First-principles data

| compound | symmetry | system | lab value | theory | remark | result |
|---|---|---|---|---|---|---|
| Hf4Bi2SbAs | P-3m1 | Ga substituting for As, 1 in 4 | - | BEEF-vdW | - | DOS near EF (about ±0.4 eV) 0.411 states/eV per atom |
| La6PtMg2 | P-62m | - | - | DFT-PBEsol | - | unit cell dimension a 9.240 Å; unit-cell edge length c 3.676 Å; ρ 6.582 g cm⁻³; avg. NN distance rNN 3.195 Å; mean La–neighbor distance (2 nearest neighbors) 3.170 Å |
| alpha-quartz SiO2 | P3221 | V substituting for Si, 1 in 9 | undoped SiO2 (α-quartz, P3121): band gap 8.9 eV | DFT-HSE06 | - | calculated maximum bandgap in the neighbourhood of the Fermi energy 2.962 eV; calculated energy gap between occupied and unoccupied states 2.962 eV; total spin magnetic moment of the cell 1 μ_B; largest atomic spin magnetic moment 0.787 μ_B |
| Ni5Pd(11-20) slab | P-6m2, #187 | 3.8 Å thick film | - | HISS | - | calculated Eg 0.00 eV |
| Cu3Pt(0001) slab | P63/mmc, #194 | 4.2 Å thick film | - | DFT-r2SCAN | - | avg. NN distance rNN 2.548 Å; film thickness (nucleus to nucleus) 2.128 Å; shortest nearest-neighbor distance 2.540 Å |
| Ga2Co(100) slab | I4/mmm, #139 | 7.9 Å thick film | - | r²SCAN+rVV10 | - | calculated Eg 0.00 eV |
| CuNiO2 | C2/m | - | CuNiO2 (phase not stated): band gap 2.4 eV (sol-gel film, grain size 115 nm) | DFT-HSE06 | doubtful | calculated Eg 2.39 eV |
| WTiO3(100) slab | C2/m, #12 | 10.4 Å thick film | - | MS0 | doubtful: it includes the strain energy of another functional's geometry | surface energy γ 1.27 J m-2 |
| TlBr2I | C2/m, #12 | selenium replacing bromine, sublattice concentration 1/16 | - | DFT (LDA) | - | total spin magnetic moment of the cell 0.996 μ_B; largest atomic spin magnetic moment 0.231 μ_B |
| La8AsTe4S3 | R-3m, #166 | neutral arsenic self-interstitial, 32-atom simulation cell, with respect to the elemental phases | - | r²SCAN+SOC | doubtful: it includes the strain energy of another functional's geometry | ΔEf 2.04 eV |
| Al8Cu3Ag2 | Cmmm, #65 | - | - | WC | - | DOS near EF (about ±0.4 eV) 0.267 states/eV per atom |
| VSe2 | P63/mmc, #194 | nanosheet, number of layers: 4 | - | rVV10 | - | calculated Eg 0.00 eV |
| In3Ni2 | P-3m1, #164 | rhenium replacing nickel, sublattice concentration 1/12 | - | MS1 | - | DOS near EF (about ±0.4 eV) 0.417 states/eV per atom |
| L12 Rh3Ti | - | rhenium replacing titanium, 25% Re doping | - | DFT-r2SCAN | - | DOS near EF (about ±0.4 eV) 0.635 states/eV per atom |
| InAg3Ca(100) slab | I4mm, #107 | 6.2 Å thick film | - | HISS+SOC | - | DOS near EF (about ±0.2 eV) 0.467 states/eV per atom |
| Na5H4F | R-3m, #166 | neutral hydrogen self-interstitial, 30-atom simulation cell, with respect to the elemental phases | - | DFT-r2SCAN | - | ΔEf 2.03 eV |
| Rh2Al2Si | P-3m1 | - | - | PBEsol+DMFT | - | largest persistent d-electron local moment in the paramagnet 0.018 μ_B; maximum equal-time d-shell moment 1.124 μ_B; quasiparticle mass enhancement 1/Z 1.044 |
| ordered Cd0.6Hg0.4Se0.4Te0.6(010) slab | Cm, #8 | 4.5 Å thick film | - | SCAN+rVV10 | - | ionisation energy 5.53 eV |
| Bi2Sb4SeTe8 | Cm | sheet, 1 layer | - | PBEsol+D3 | doubtful: it includes the strain energy of another functional's geometry | enthalpy of formation -0.07 eV atom⁻¹ |
| FeTi4(100) slab | I4/m, #87 | 7.1 Å thick film | - | r²SCAN+rVV10 | - | surface energy γ 2.64 J m-2 |
| MnLiPO5 | P-1, #2 | - | - | MS2 | - | calculated maximum bandgap in the neighbourhood of the Fermi energy 1.657 eV; calculated energy gap between occupied and unoccupied states 1.657 eV |
| Al3Ca4Si | Pmm2, #25 | neutral interstitial hydrogen atom, cell size N_atoms = 32 | - | AM05 | - | DOS near EF (about ±0.4 eV) 0.582 states/eV per atom |
| NpBr3 | P63/m | (0001) surface, 4.4 Å film | - | DFT-PBEsol | - | ionisation energy 4.75 eV |
| In3GaTeSe3 | Cm | Br substituting for Te (next to 3 In), 1 in 6 | - | rVV10 | - | substitution energy -0.34 eV |
| ordered TiW0.5Mo0.5S4 | Pmm2, #25 | neutral vacant sulfur site (next to 2 Ti and 1 W), 24-atom simulation cell, with respect to the elemental phases | - | PET-MAD-S 1.6 (machine-learned potential) | doubtful: it includes the strain energy of another functional's geometry | ΔEf 2.30 eV |
| LuPd2Si | Pnma | (100) surface, 3.6 Å film | - | DFT-r2SCAN | - | avg. NN distance rNN 2.489 Å; film thickness (nucleus to nucleus) 2.059 Å; shortest nearest-neighbor distance 2.383 Å |
| beta-GaSe | P63/mmc | B substituting for Ga, 1 in 16 | undoped GaSe (P63/mmc): band gap 2.01 eV (295 K, photoluminescence peak) | DD-PBE0 | - | calculated maximum bandgap in the neighbourhood of the Fermi energy 1.718 eV; calculated energy gap between occupied and unoccupied states 1.718 eV |
| TcCs2F6 | P-3m1, #164 | - | - | SCAN | - | DOS near EF (about ±0.4 eV) 0.934 states/eV per atom |
| Sn2IrCd | Cmcm, #63 | - | - | DFT-r2SCAN | - | unit cell dimension a 4.106 Å; lattice constant b 9.940 Å; unit-cell edge length c 8.216 Å; ρ 10.74 g cm⁻³; avg. NN distance rNN 2.769 Å; mean Sn–neighbor distance (12 nearest neighbors) 3.111 Å |
| Zr5Te4(101) slab | I4/m, #87 | 14.3 Å thick film | - | r²SCAN+SOC | doubtful: it includes the strain energy of another functional's geometry | surface energy γ 1.21 J m-2 |
| MnSeF | P3m1, #156 | - | - | rev-vdW-DF2 | - | magnetic moment per atom 1.33 μB/atom |
| In3Pd2Mg2(100) slab | C2/m, #12 | 13.7 Å thick film | - | DFT-PBEsol | - | surface energy γ 1.02 J m-2 |